Calculations on a neutral H interstitial in WO3 (space group P4/nmm) (under -0.8% of biaxial strain in the (001) plane, 32-atom cell) with DFT (LDA) (remark: doubtful) yield a maximum local spin moment of 0.331 Bohr magnetons.

With rev-vdW-DF2, we obtain for a 2D form of rhombohedral Na₂ReI₆ (space group #148) (2 ML) a maximum local spin moment of 2.299 Bohr magnetons.

Calculations on a 2D form of monoclinic H₄FeMnO₄ (space group #10) (2 ML) with PW91 (remark: not the ground state) yield a maximum local spin moment of 4.429 Bohr magnetons.

With DFT (LDA), we obtain for the (110) surface of MnPtSb (space group F-43m) (6.6 Å film) a maximum local spin moment of 3.919 Bohr magnetons.

With DFT-PBE, we obtain for neutral V_{Si} in orthorhombic SiC (space group #44) (+2.25% biaxial strain in the (110) plane, 32-atom supercell) (remark: doubtful) a maximum local spin moment of 0.199 Bohr magnetons.

With DFT-PBE, we obtain for orthorhombic Mn₂FeCo₃P₃ (space group #38) a maximum local spin moment of 2.692 Bohr magnetons.

With DFT-PBE, we obtain for cubic EuOs₄Sb₁₂ (space group #204) a maximum local spin moment of 6.804 Bohr magnetons.

Calculations on BaNiF4 (space group Cmc21) with DFT-PBEsol yield a maximum local spin moment of 1.683 Bohr magnetons. When it is measured, the ordered moment is 1.96 μB (for Ni, 4.2 K, powder neutron diffraction).